- hexagonal WSSe [P-6m2], ordered, space group P-6m2, 0% unlike pairs: r2SCAN+D3(BJ) V/N 19.2 Å3/atom
- trigonal Zn2Hg4SSe5 [P3m1]: WC V/N 26.2 Å3/atom
- cubic Laves phase ZrNi2: DFT-PBEsol V/N 13.5 Å3/atom [observed: volume = 13.78 Å³/atom (diffraction)]
- trigonal TiMo3S2Te6 [P3m1], pressure: 1.5 GPa: rev-vdW-DF2 V/N 22.9 Å3/atom
- hexagonal gallium telluride, pressure: 6 GPa: DFT (LDA) V/N 25.7 Å3/atom [observed: GaTe (C2/m) at ambient pressure: volume = 29.94 Å³/atom (diffraction)]
- trigonal Ti6O [P-31c], under biaxial strain of +2.4% in the (10-10) plane: DFT-PBEsol V/N 15.1 Å3/atom [observed: unstrained Ti6O (P-31c): volume = 15.49 Å³/atom (diffraction)]
- tetragonal SrPtGa2Si [I4mm], pressure: 7.5 GPa: DFT-r2SCAN V/N 18.4 Å3/atom
- orthorhombic K3AgH4 [Imm2]: DFT-r2SCAN V/N 19.5 Å3/atom